First-principles data

| Compound | Symmetry | Case | expt. | Theory | Remark | Result |
|---|---|---|---|---|---|---|
| triclinic MnO4W | P-1 | - | - | PBEsol | not the ground state; doubtful: two programs disagree under PBEsol | net magnetic moment μ 0.83 μ_B/atom |
| Ta3As | Pm-3n | - | - | MACE-MPA-0 (machine-learned potential) | - | ΔHf -0.16 eV atom⁻¹ |
| TiRu2IrAl2 | Cmmm | - | - | r2SCAN+SOC | - | atomic volume 13.7 Å3/atom |
| tetragonal ordered In0.4Ga0.6Sb | I-4m2 | - | In0.4Ga0.6Sb (alloy, F-43m): band gap 0.4 eV (polycrystal, 300 K, electrical and optical) | PBEsol | - | calculated band gap 0.00 eV |
| tetragonal SnTe3 | P4/mmm | - | - | HSE06 | doubtful: it includes the strain energy of another functional's geometry | ΔHf -0.05 eV atom⁻¹ |
| rock-salt ZrC | Fm-3m | +2% uniaxial strain along [111] | - | HSE06 | - | calculated band gap 0.00 eV |
| tetragonal Al4Ca2Ga3Zn | P-4m2 | - | - | PBEsol | - | compression modulus 63 GPa |
| YAlO3 | R32 | - | - | optB88-vdW | doubtful | direction-averaged hole mass mh (harmonic mean) 1.748 m_0 |
| cubic AgNi4Sc | F-43m | keeping the NdNi4Ag lattice | - | PET-OMat-S (machine-learned potential) | - | lowest optical-branch frequency at the BZ center (negative for an imaginary mode) 99.83 1/cm |
| monoclinic N3Ti2Zr2 | C2/m | - | - | PBEsol | - | lowest optical-branch frequency at the BZ center (negative for an imaginary mode) 181.6 1/cm; electron-phonon coupling strength λ 0.311; electronic mean free path ℓ at 300 K 7.974 nm |
| tetragonal ordered InP0.2Sb0.8 | I-4 | - | - | PET-OMat-S+D3(BJ) (machine-learned potential) | - | ΔHf -0.05 eV atom⁻¹ |
| monoclinic ordered Mg0.25Zn0.75S0.5Te0.5 | Pm | - | - | r²SCAN | - | lowest optical-branch frequency at the BZ center (negative for an imaginary mode) 40.83 1/cm |
| monoclinic GeMoO2 | C2/m | (010) plane strained biaxially by -1% | - | MGGAC | doubtful | density of states N(E) averaged over approximately EF ± 0.2 eV 0.333 states/eV per atom |
| orthorhombic LaPd | Cmcm | - | - | PBEsol | - | lowest optical-branch frequency at the BZ center (negative for an imaginary mode) 67.94 1/cm |
| delafossite CuInO2 | R-3m | +3.6% shear strain between [0001] and [1-100] | unstrained CuInO2 (3-layer polytype, R-3m): highest zone-centre phonon 678 cm⁻¹ (powder, Raman) | PBE0 | without LO-TO splitting | top zone-centre optical mode 677 1/cm |
| tetragonal ordered Cd0.25Hg0.25Zn0.5Se | P-42m | - | - | HSE06 | - | calculated direct band gap 1.286 eV |
| GaSeCl | P21/m | - | - | PBEsol+D3(BJ) | - | lowest optical-branch frequency at the BZ center (negative for an imaginary mode) 64.12 1/cm |
| orthorhombic SSeTe4Zn6 | I222 | - | - | PBEsol | - | Debye characteristic temperature from elastic data 261.7 K |
| orthorhombic Cd4S3Se2Sr | Immm | - | - | r2SCAN+rVV10+SOC | - | direction-averaged hole mass mh (harmonic mean) 0.484 m_0 |
| tetragonal ordered Rb2Se0.5Te0.5 | P4/mmm | - | - | PBEsol | - | long-wavelength index of refraction (isotropic average) 1.865 |
| trigonal In5S4Tl3 | P3m1 | - | - | PET-MAD-S 1.6 (machine-learned potential) | - | ΔHf -0.43 eV atom⁻¹ |
| hexagonal C2GeInMo4 | P-6m2 | - | - | r²SCAN | - | density of states N(E) averaged over approximately EF ± 0.2 eV 0.508 states/eV per atom |
| hexagonal CuNaSe | P6_3/mmc | - | - | HSE06 | - | calculated density 4.501 g/cc; avg. NN distance rNN 2.644 Å; length of lattice vector a 4.139 Å; length of lattice vector c 8.232 Å; mean distance d_avg of the 12 nearest atoms from the Na site 3.154 Å |
| BiTeBr | P63mc | - | BiTeBr (P3m1): thermal conductivity 1.3 W/(m K) (295 K, less the electrons' part, experimental lattice part) | rev-vdW-DF2 | - | lowest optical-branch frequency at the BZ center (negative for an imaginary mode) 18.08 1/cm; lattice thermal conductivity at 300 K, averaged over x, y and z 2.140 W/(m K); κ_lat ⊥ c at 300 K 2.871 W/(m K); average lattice thermal conductivity of the isotopically pure crystal at 300 K 2.153 W/(m K) |